Calculations on C2 Nb1 Ti1 (space group R-3m) with DFT (PBE) yield a DOS within ~0.2 eV of EF of 0.312 states/eV per atom and an average band velocity magnitude at EF of 6.183 10⁵ m/s. Calculations on Al2 Ga3 P5 (space group I-4m2) with PBE0 yield a calculated smallest valence-to-conduction band gap at the same k-point of 2.921 eV. With DFT (PBE), we obtain for 15R-ZnS (space group R3m) (started as R3m (form 2)) an E_f of -0.8 eV per atom. In the lab, ZnS (F-43m) shows a formation enthalpy of -205.98 kJ/mol (298 K, more stable of two crystalline forms). With DFT-LDA, we obtain for F1 H1 La1 (space group F-43m) (at a pressure of 12 GPa) (remark: doubtful; without LO-TO splitting) a maximum zone-center phonon frequency (no LO-TO splitting) of 1015 1/cm. Calculations on Ge6 Ti9 Zr1 (space group Amm2) (under biaxial strain of +1.6% in the (010) plane) with PET-OMat-S (machine-learned potential) yield a total energy per atom referenced to zero strain of 5.616 meV atom⁻¹ and a mean in-plane stress (negative in compression) of 3.291 GPa. With PET-MAD-S 1.6 (machine-learned potential), we obtain for 2H-SiC (space group P63mc) (+2.4% biaxial strain in the (10-10) plane) a total energy per atom referenced to zero strain of 18.12 meV atom⁻¹ and a mean in-plane stress (negative in compression) of 11.38 GPa. Calculations on trisilicon tetranitride (space group P6_3/m) (20 GPa, relaxed from the P63 structure) with PBEsol+D3(BJ) yield a volume per atom of 10 Å3/atom. When Si3N4 (P63/m) at ambient pressure is measured, the volume is 10.39 Å³/atom (150 K, diffraction). Calculations on Co1 Li2 Mn1 P2 (space group P-4m2) (under biaxial strain of -1% in the (001) plane) with r2SCAN+rVV10 yield a volume per atom of 13 Å3/atom.